Calculated properties

Compound & Symmetry & Case & Functional & Remark & Result & experiment \\
\hline
Ba$_2$MnS$_3$ & Pnma & - & r2SCAN+rVV10 & not the ground state & maximum site-projected spin moment 4.293 μB & ordered moment = 3.38 μB (orthorhombic Pnma, single crystal, for Mn, 4 K, single-crystal neutron diffraction) \\
Y3Co2Ni & P4/mmm & - & r2SCAN+rVV10 & - & mean atomic volume 19 Å3/atom & - \\
Cu2CdSiSe4 & Pmn21 & Te substituting for Cu, 1 in 8 & HSE06 & doubtful: the result may have an error that comes from the set-up or the analysis & ⟨d⟩ from the doped site to its 4 NNs 2.922 Å & - \\
CaPd2NiGa4 & R-3m & - & PET-OMat-S (machine-learned potential) & - & formation enthalpy -0.5 eV atom⁻¹ & - \\
Rh$_2$CoRu$_5$Ni$_4$ & Cm & - & r2SCAN+rVV10 & - & DOS near E$_F$ (about ±0.4 eV) 1.190 states/eV per atom; spin polarization P close to the Fermi level -7.13 %; maximum site-projected spin moment 1.982 μB & - \\
BaAu$_2$SiSe$_4$ (001) surface & I222 & 4.1 Å film & PBEsol & - & specific surface energy 0.3 J/m^2 & - \\
MgHg$_3$Se$_4$ & P-43m & substitutional bismuth impurity at the selenium site (Bi$_\text{Se}$), 1 in 16 & vdW-DF3-opt2 & doubtful: it includes the strain energy of another functional's geometry & substitution energy 1.8 eV & - \\
BaCa$_2$Ti$_2$H$_{14}$ & I4/mmm & neutral titanium monovacancy (V$_\text{Ti}$), 38-atom cell & DD-PBE0 & - & theoretical largest E$_g$ near the Fermi energy 3.093 eV; theoretical HOMO-LUMO gap 3.093 eV & - \\
Y2ScTi3Pt3 & Amm2 & - & r2SCAN & - & average distance between Y and its 15 nearest neighbours 3.271 Å & - \\
KRhO$_2$ & R-3m & - & PBEsol & - & theoretical largest E$_g$ near the Fermi energy 1.298 eV; theoretical HOMO-LUMO gap 1.298 eV & - \\
Sc3GeS2 & P-3m1 & - & PBEsol & - & mean atomic volume 18 Å3/atom & - \\
HfAsP (100) surface & P4/nmm & 10.7 Å film & TASK & - & theoretical band gap E$_g$ 0.0 eV & - \\
Y2Pd5Ag & I4/mmm & - & N12 & - & DOS near E$_F$ (about ±0.4 eV) 0.172 states/eV per atom & - \\
Pd$_5$Ag$_3$ (110) surface & Fmmm & 11.4 Å film & HSE06 & doubtful: it includes the strain energy of another functional's geometry & specific surface energy 1.1 J/m^2 & - \\
V$_4$C$_2$Si & Cmcm & neutral vanadium monovacancy (v$_\text{V}$) (3-fold site), 42-atom cell & r2SCAN+D3(BJ) & - & DOS near E$_F$ (about ±0.4 eV) 0.554 states/eV per atom & - \\
Ca$_3$RhGa$_3$Ge$_2$ & P-62m & neutral germanium monovacancy (V$_\text{Ge}$), 27-atom cell & LDA & - & DOS near E$_F$ (about ±0.4 eV) 0.474 states/eV per atom & - \\
CuBiSF2 & Cmcm & neutral Cu-on-Bi antisite, 30-atom cell & HSE06 & - & theoretical largest E$_g$ near the Fermi energy 1.675 eV; theoretical HOMO-LUMO gap 1.055 eV & - \\
YTi2Rh2 & I4/mmm & - & HSE06 & - & DOS near E$_F$ (about ±0.4 eV) 0.732 states/eV per atom & - \\
InGaNAs & Cm & neutral gallium antisite on the indium site (Ga$_\text{In}$) (next to 1 As and 3 N), 32-atom cell, from the pure elements & PBEsol & - & ΔE$_f$ -0.1 eV & - \\
LaRh2B2N & I4/mmm & Cl substituting for N, 1 in 5 & PBEsol & - & DOS near E$_F$ (about ±0.4 eV) 0.230 states/eV per atom & - \\
BaMgAgGa & R3m & - & PBEsol & - & mean atomic volume 27 Å3/atom & - \\
Zr10Ga3Sb3 & P-62m & - & HISS & - & DOS near E$_F$ (about ±0.4 eV) 0.412 states/eV per atom & - \\
CdCN2 & R-3m & Mo substituting for Cd, 1 in 8 & TM & doubtful: it includes the strain energy of another functional's geometry & substitution energy 1.7 eV & - \\
MoAl5 & C2/c & Pb substituting for Mo, 1 in 6 & rev-vdW-DF2 & - & DOS near E$_F$ (about ±0.4 eV) 0.375 states/eV per atom & - \\